compound & space group & system & method & remark & longitudinal wave velocity of the polycrystalline aggregate [km/s] & speed of sound (shear waves, polycrystal) [km/s] & elastic-constant Debye temperature TD [K] & measured \\
\hline
MoRuSi & #216 & - & PET-OMat-S (machine-learned potential) & - & 6.477 & 3.198 & 421.5 & - \\
Ba₂ZrFeO₆ & #225 & - & MACE-MPA-0 (machine-learned potential) & - & 5.376 & 2.692 & 370.7 & - \\
LiAg & Pm-3m & on the lattice of LiPt & MACE-MPA-0 (machine-learned potential) & - & 4.685 & 2.140 & 306.6 & - \\
CuCl & F-43m & on the lattice of CuBr & MACE-MPA-0 (machine-learned potential) & - & 3.249 & 1.791 & 206.8 & unstrained CuCl (sphalerite, F-43m): Debye temperature = 240 K (300 K); unstrained CuCl (zincblende, F-43m): longitudinal speed of sound = 3.512 km/s (Hill average from single-crystal stiffnesses, ultrasonic pulse), transverse speed of sound = 1.456 km/s (Hill average from single-crystal stiffnesses, ultrasonic pulse) \\
Ge₃As₄ & #215 & - & PBEsol+D3(BJ) & doubtful & 4.033 & 1.984 & 237.2 & - \\
B2 rhodium aluminide & #221 & - & MACE-MPA-0 (machine-learned potential) & - & 6.547 & 3.606 & 502.4 & - \\
fluorite-type platinum dialuminide & - & fixed PtGa₂ cell & PET-OMat-S (machine-learned potential) & - & 4.309 & 1.816 & 232.5 & - \\
face-centered cubic ruthenium & - & - & GFN1-xTB (tight binding) & - & 5.877 & 3.540 & 482.8 & Ru (A3, P63/mmc): Debye temperature = 580 K; Ru (hcp, P63/mmc): longitudinal speed of sound = 6530 m/s (293 K), transverse speed of sound = 3740 m/s \\
Ti (titanium) & #225 & - & CHGNet 0.3.0 (machine-learned potential) & - & 4.481 & 1.152 & 151.0 & Ti (P63/mmc): longitudinal speed of sound = 6100 m/s (typical value), transverse speed of sound = 3.12 km/s (at room temperature); Ti (phase not stated): Debye temperature = 420 K (mostly from low-temperature calorimetry) \\
LaZn₃B & #221 & under an applied pressure of 4 GPa & PET-OMat-S (machine-learned potential) & - & 3.847 & 1.349 & 178.2 & - \\
Li2TlPb & Fm-3m & - & PBEsol & - & 2.486 & 1.268 & 153.6 & - \\
C15 Laves phase BaPd2 & Fd-3m & on the lattice of BaRh2 & PBEsol & - & 4.137 & 1.997 & 248.3 & - \\
Fe (iron) & #225 & - & SevenNet-l3i5 (machine-learned potential) & - & 4.971 & 2.813 & 423.3 & Fe (Im-3m): transverse speed of sound = 3224 m/s, or 3.224 km/s (293 K), Debye temperature = 470 K (compiled low-temperature limit); Fe (bcc, Im-3m): longitudinal speed of sound = 5912 m/s (polycrystal) \\